Simulation summary

With HSE06, we obtain for calcite-type gallium orthoborate (at the r2SCAN geometry) a theoretical bandgap of 6.26 eV.

Calculations on CaZn2N2 [P-3m1, No. 164] (at the r2SCAN geometry) with PBE0 yield a theoretical bandgap of 2.55 eV. Experimentally, it has a band gap of 1.92 eV (trigonal, isostructural to CaMg2N2, ceramic, 300 K, photoluminescence).

With DD-RSH-CAM, we obtain for Tm2S3 [Ia-3] (on the r2SCAN structure) (remark: 4f levels left out) a theoretical bandgap of 3.67 eV. When Tm2S3 (cubic) is measured, the band gap is 2.43 eV.

Calculations on RbPb2Cl5 [P21/c] (on the r2SCAN+rVV10 structure) with B3LYP yield a theoretical bandgap of 4.99 eV. In experiments on RbPb2Cl5 (P21/c), the band gap is 4.83 eV (monoclinic).

With B3LYP, we obtain for spinel mercury thiochromite (at the r2SCAN geometry) a theoretical bandgap of 1.32 eV. When it is measured, the optical gap is 1.4 eV (optical absorption edge).

With HSEsol, we obtain for delta-aluminum oxide hydroxide [Pmn21, No. 31] a theoretical bandgap of 8.10 eV.

Calculations on alpha-magnesium dihydride [P42/mnm, No. 136] with HSE06 yield a theoretical bandgap of 4.84 eV.

Calculations on Re2O7 [P212121] with HSE06, corrected for spin-orbit coupling (remark: it relaxed far from the starting structure) yield a theoretical bandgap of 4.23 eV.

Calculations on 2D layered perovskite caesium antimony iodide (lattice parameters and atomic positions from r2SCAN+rVV10) with G0W0@HSE06 yield a theoretical bandgap of 2.49 eV. When it is measured, the band gap is 1.95 eV (layered polymorph, powder, UV-vis reflectance).

Calculations on calcite-type iron(II) carbonate with MS2 yield a theoretical bandgap of 1.93 eV.

With B3LYP, we obtain for triclinic cupric tungstate (at the r2SCAN geometry) a theoretical bandgap of 3.52 eV. Experimentally, it has a band gap of 2.3 eV (triclinic, wolframite-related, 300 K, optical absorption).

Calculations on wurtzite magnesium telluride (lattice parameters and atomic positions from r2SCAN+rVV10) with G0W0@r²SCAN, plus r²SCAN's shift by spin-orbit coupling yield a theoretical bandgap of 3.88 eV. As measured, MgTe (P63mc) has a band gap of 3.49 eV (β, wurtzite, direct).

Calculations on CoBr2 [P-3m1] (on the r2SCAN+U+rVV10 structure) with r²SCAN0 yield a theoretical bandgap of 4.99 eV. As measured, CoBr2 (P-3m1) has a band gap of 3.0 eV (film, 1 layer, scanning tunnelling spectroscopy).

With B3LYP, we obtain for silver pyrovanadate [Pbca, No. 61] (remark: it relaxed far from the starting structure) a theoretical bandgap of 3.43 eV.

With PBEsol, we obtain for Ba3V4O13 [C2/c, No. 15] a theoretical bandgap of 3.01 eV.

With r²SCAN0, we obtain for BaMn2Sb2 [I4/mmm, No. 139] a theoretical bandgap of 1.69 eV. Experiment gives it a band gap of 0.41 eV (tetragonal ThCr2Si2-type, four-probe electrical resistivity).